First-principles data

formula & symmetry & case & functional & remark & result & measured \\
\hline
Cd5Zn3Te8 & Cm & - & Stillinger-Weber (force field) & - & lowest optical phonon at the zone centre (negative if imaginary) 37.34 cm⁻¹ & - \\
delta-hafnium nitride & - & at 1.5 GPa & DFT (LDA) & - & volume 11.1 Å³/atom & HfN (Fm-3m) at ambient pressure: volume = 11.53 Å³/atom (diffraction) \\
RhCuAl4 & Cmmm & - & DFT-PBEsol & - & density 4.635 g/cm³; mean distance to the nearest neighbour 2.521 Å; lattice constant a 5.465 Å; lattice constant b 8.471 Å; lattice constant c 4.246 Å; mean distance from the Rh site to its 10 nearest neighbours 2.566 Å & - \\
CsCl-type ruthenium aluminide & - & - & PET-OMAD-S (machine-learned potential) & - & formation energy -0.63 eV/atom & formation enthalpy = -124.1 kJ/mol (powder, direct synthesis calorimetry) \\
NaLaScNbO6 & C2/m & +3% uniaxial strain along [100], other dimensions held & DFT (r2SCAN) & - & theoretical band gap 3.47 eV & - \\
SnBi2Se2Te2 & R3m & - & LDA+SOC & doubtful: it includes the strain energy of another functional's geometry & formation energy -0.25 eV/atom & - \\
rocksalt lanthanum monosulfide & - & - & PET-OMAD-S (machine-learned potential) & - & longitudinal speed of sound in a polycrystal 4.947 km/s; transverse speed of sound in a polycrystal 2.260 km/s; elastic Debye temperature 260.4 K & Debye temperature = 276 K (calorimetric, low-temperature specific heat) \\
Na2Zn3GeAs4 & C222 & - & MS2 & - & theoretical band gap 0.00 eV & - \\
ZrPI & - & ultrathin sheet, +3% biaxial strain in its plane & HSE06@PBE & doubtful & ionization energy 6.93 eV & - \\
HFeO2 & P-1 & - & LDA (VWN) & - & largest spin moment on one atom 3.510 μB & HFeO2 (α (goethite), Pnma): ordered moment = 4 μB (for Fe) \\
ordered AlSb0.25P0.75 & P-43m & +1% uniaxial strain along [001] & DFT-PBEsol & - & lowest optical phonon at the zone centre (negative if imaginary) 96.70 cm⁻¹ & - \\
CaBiS2F & P4/nmm & - & PBE+D3(BJ) & - & formation energy -1.89 eV/atom & - \\